Computed values

## Ti₂ZrO₆ [Cm], at 5 GPa
rigid-ion Morse (force field) results
remark: doubtful
volume: 11 Å³ per atom

## Zn₅MgS₃Se₃ [P3m1], biaxial ε_∥ = +1.2%, (0001) plane
DD-RSH-CAM results
calculated band gap: 3.4 eV

## GaNiRuZr [F4̄3m]
PBEsol results
formation energy: -0.5 eV per atom

## MnCr₂Zr [F4̄3m]
HISS results
volume: 13 Å³ per atom

## NaBC [P63/mmc]
HSE06 results
calculated band gap: 1.8 eV

## Ga₃InP₂As₂ [P4̄m2]
PET-OMAD-S (machine-learned potential) results
shear modulus (Hill average): 34.28 GPa
Young's modulus (Hill average): 87.89 GPa
elastic constant C11: 119.8 GPa
elastic constant C12: 29.77 GPa
elastic constant C13: 52.03 GPa
elastic constant C33: 97.43 GPa

## Zn₂HgS₂Te [Imm2]
r2SCAN results
remark: without LO-TO splitting
highest zone-center phonon frequency: 287 cm⁻¹

## Cd3HgS4 [Cmmm]
PBEsol results
density: 6.917 g/cm³
mean distance to the nearest neighbour: 2.626 Å
lattice constant a: 7.645 Å
lattice constant b: 10.94 Å
lattice constant c: 3.826 Å
mean distance from the Cd site to its 6 nearest neighbours: 2.711 Å

## ZnIr₃Sc₂ [P3̄m1]
LDA results
density of states within about 0.2 eV of the Fermi level: 0.310 states/eV per atom

## AuCu3 [R-3m]
HSE06 results
volume: 13 Å³ per atom
measured: AuCu3 (Pm-3m): volume 13.08 Å³/atom (diffraction)

## Ge₂PtSe₃S₃ [Cm]
r2SCAN-L results
remark: doubtful: it includes the strain energy of another functional's geometry
energy of mixing from Ge2PtS6 and Ge2PtSe6 in the C2/m structure: 14.98 meV/atom

## VHfI₆ [C2/m]
rVV10 results
volume: 37 Å³ per atom

## NbTiSe₄ [P2/m]
r2SCAN+rVV10 results
density of states within about 0.2 eV of the Fermi level: 0.463 states/eV per atom

## PbHgS₂ [P4̄m2], at 1.5 GPa
HSE06 results
change in volume: -2.980 %

## Al₉LaCa₂ [R3̄m]
PBEsol results
volume: 20 Å³ per atom

## CdCaBaP₂ [Cmc2₁]
PBEsol results
lowest optical phonon at the zone centre (negative if imaginary): 65.85 cm⁻¹

## Al₂In₃P₅ [I4̄m2]
PET-OMat-S (machine-learned potential) results
shear modulus (Hill average): 37.15 GPa
Young's modulus (Hill average): 94.21 GPa
elastic constant C11: 125.1 GPa
elastic constant C12: 28.01 GPa
elastic constant C13: 51.06 GPa
elastic constant C33: 98.61 GPa

## Ca2Pd3 [Immm]
HSE12s results
density of states within about 0.2 eV of the Fermi level: 0.299 states/eV per atom

## Mo₃Nb₂W [Amm2]
WC results
calculated band gap: 0.0 eV

## LiNaCs₂Se₂ [P4̄m2]
PBEsol results
remark: doubtful
mean lattice thermal conductivity at 300 K: 0.678 W/(m K)
lattice thermal conductivity across the c axis at 300 K: 0.743 W/(m K)
lattice thermal conductivity along the c axis at 300 K: 0.546 W/(m K)
mean lattice thermal conductivity at 300 K with a single isotope of each element: 0.679 W/(m K)

## Cu₂SiS₂Se [Imm2]
r2SCAN results
remark: doubtful
hole mass (harmonic mean over directions): 1.101 m_e

## AlIn₄PAs₄ [Imm2], at 4.5 GPa
HSE06 results
longest distance from In to its first shell of neighbours: 2.583 Å
change in volume: -5.987 %

## ScVB4 [P6/mmm]
PET-OMAD-S (machine-learned potential) results
bulk modulus: 216 GPa

## Ca2Mg3Au [R-3m]
PBEsol results
resistivity at 300 K: 15 μΩ cm

## V [Im-3m]
r2SCAN results
remark: doubtful
resistivity at 300 K: 31 μΩ cm
measured: resistivity 19.7 μΩ cm (polycrystal, 293 K, handbook value)

## GaCo₂Ti [Fm3̄m], biaxial ε_∥ = +3%, (001) plane
PBEsol results
volume: 12 Å³ per atom
measured: unstrained GaCo2Ti (Fm-3m): volume 12.50 Å³/atom (diffraction)

## Ga₄ScN₅ [I4/m]
r2SCAN results
formation energy: -0.6 eV per atom

## CsFr₃Br₄F₄ [Amm2]
HSE06 results
formation energy: -1.8 eV per atom

## Rb₂P₂SO₅ [Imm2]
HISS results
calculated smallest direct gap: 6.244 eV

## PtRhTi [Imm2]
r2SCAN+SOC results
density of states within about 0.2 eV of the Fermi level: 0.983 states/eV per atom
mean Fermi velocity: 2.623 10⁵ m/s

## HfSnSi₂O₈ [Cmm2]
PET-OMAD-S (machine-learned potential) results
shear modulus (Hill average): 130.8 GPa
Young's modulus (Hill average): 330.4 GPa
Poisson's ratio (Hill average): 0.263
longitudinal speed of sound in a polycrystal: 7.800 km/s
transverse speed of sound in a polycrystal: 4.422 km/s
elastic Debye temperature: 680.4 K

## Pd₃Ir₃Ge₂Si [P6̄]
PET-OMAD-S (machine-learned potential) results
shear modulus (Hill average): 53.44 GPa
Young's modulus (Hill average): 147.7 GPa
elastic constant C11: 289.2 GPa
elastic constant C12: 215.7 GPa
elastic constant C13: 165.6 GPa
elastic constant C33: 237.8 GPa